First-principles data

At the DFT (PBEsol) level, the (100) facet of TiHfGe2Si2 [No. 5] (6.6 Å thick film) shows a work function Φ of 4.06 eV.

At the CHGNet 0.3.0 (machine-learned potential) level, the (110) surface of Ag [Fm-3m] (7.1 Å film) shows an E_surf of 0.63 J m-2. As measured, Ag (Fm-3m) has a mean surface energy of 1.14 J/m² (crystal-vapor).

At the PBE+D3+SOC level, a sheet of Ga2TeSe [No. 156] (2L) shows an IP of 4.75 eV.

At the SCAN level, a sheet of WSSe [No. 160] (1 layer thick) (remark: doubtful) shows an IP of 6.00 eV.

At the DFT (PBEsol) level, CsRbSnI6 [F-43m] (remark: doubtful: the run may have ended in a false, metastable or unconverged electronic or spin state) shows a Voigt–Reuss–Hill shear modulus of 3.01 GPa, an E_VRH of 8.34 GPa and a ν_H of 0.384.

At the DFT (PBE) level, the (10-11) facet of Os (osmium) [No. 194] (12.5 Å thick film) shows an electronic density of states near the Fermi level (within about 0.2 eV) of 0.851 states/eV per atom.

At the DFT (PBE) level, FeB-type HfSi [Pnma] shows a mean atomic volume of 17.2 Å³/atom. In the lab, it shows a volume of 16.97 Å³/atom (diffraction).

At the DFT (PBE) level, a C-on-N substitution (site 4 of 4) in ZnMgSi2N4 [No. 4] (6.25% C doping) shows a total spin moment per cell of 0.997 μ_B and a maximum spin magnetic moment on a single atom of 0.317 μ_B.

According to PET-OMat-S (machine-learned potential), Pd2Co2Fe [No. 12] has a wavenumber of the lowest-lying optical phonon at the Brillouin zone centre (negative if imaginary) of 111.5 cm^-1.

At the PET-OMAD-S (machine-learned potential) level, a Zn-on-In substitution in InSb (indium antimonide) [No. 156] (on 1 of 18 sublattice sites) shows an energy of substitution of 0.35 eV.

According to HSE06@PBE, the (010) facet of MgGeAs2 (magnesium germanium arsenide) [No. 33] (12.6 Å thick film) has an E_vac − E_CBM of 3.92 eV.

According to DFT (PBEsol), the (001) facet of NaTl (sodium thallide) [No. 227] (17.3 Å thick film) (remark: doubtful: it includes the strain energy of another functional's geometry) has an E_surf of 0.44 J m-2.

According to PET-MAD-S 1.6 (machine-learned potential), the (11-20) facet of Ge2SiC [No. 156] (8.7 Å thick film) has an E_surf of 0.58 J m-2.

At the r2SCAN meta-GGA level, Y substituting for Hf (site 1 of 2) in Hf3ZrO8 [Amm2] (1 in 6) shows a total spin moment per cell of 1 μ_B and a maximum spin magnetic moment on a single atom of 0.435 μ_B.

At the RPBE level, the (100) facet of ferroelectric orthorhombic zirconium dioxide (8.0 Å thick film) (remark: doubtful: it includes the strain energy of another functional's geometry) shows an E_surf of 0.87 J m-2. In the lab, ZrO2 (monoclinic, P21/c) shows a mean surface energy of 2.9 J/m² (surface enthalpy, hydrated surface, averaged over facets, calorimetry on nanoparticles).

At the DFT (PBE) level, a S-on-N substitution in Nb2CN [No. 44] (12.5% S doping) shows a cell parameter a of 3.031 Å, a b of 5.796 Å, a unit cell dimension c of 5.249 Å, a mean distance between the dopant and its 6 nearest neighbours of 2.387 Å and a volumetric strain based on volume per atom of 2.632 %.

According to HSE06 hybrid DFT, Al2NP [P3m1] has a theoretical energy band gap of 0.28 eV.

At the DFT (PBE) level, the (100) facet of TaAsP [No. 12] (16.1 Å thick film) shows an E_surf of 1.56 J m-2.

At the PBE+D3(BJ) level, CdLi2Na4Br8 [No. 139] (remark: doubtful: it includes the strain energy of another functional's geometry) shows an E_mix (ref. Na6CdBr8 and Li6CdBr8, both Fm-3m) of 20.15 meV per atom.

According to DFT (PBEsol), Sn3GeO8 [No. 121] has a crystallographic density D_x of 7.080 g/cm^3, a mean nearest-neighbor separation of 1.940 Å, a cell parameter a of 4.958 Å, a unit cell dimension c of 10.62 Å and a mean bond length at the Sn site for 4-fold coordination of 2.073 Å.

According to DFT (PBEsol), the (110) surface of SrCu2N2 [P2/m] (12.5 Å film) has a work function Φ of 2.96 eV.

At the optB88-vdW level, the (111) facet of bcc iron [No. 229] (4.8 Å thick film) shows a work function Φ of 3.80 eV. Measurements on it find a work function of 4.81 eV (bcc, single crystal, (111) face, photoemission).

According to MACE-MPA-0 (machine-learned potential), NbScY2O7 [No. 8] has a wavenumber of the lowest-lying optical phonon at the Brillouin zone centre (negative if imaginary) of 90.19 cm^-1.

According to AM05, simple cubic selenium [No. 221] has a mean atomic volume of 21.6 Å³/atom. In the lab, Se (P21/c) shows a volume of 30.13 Å³/atom (diffraction).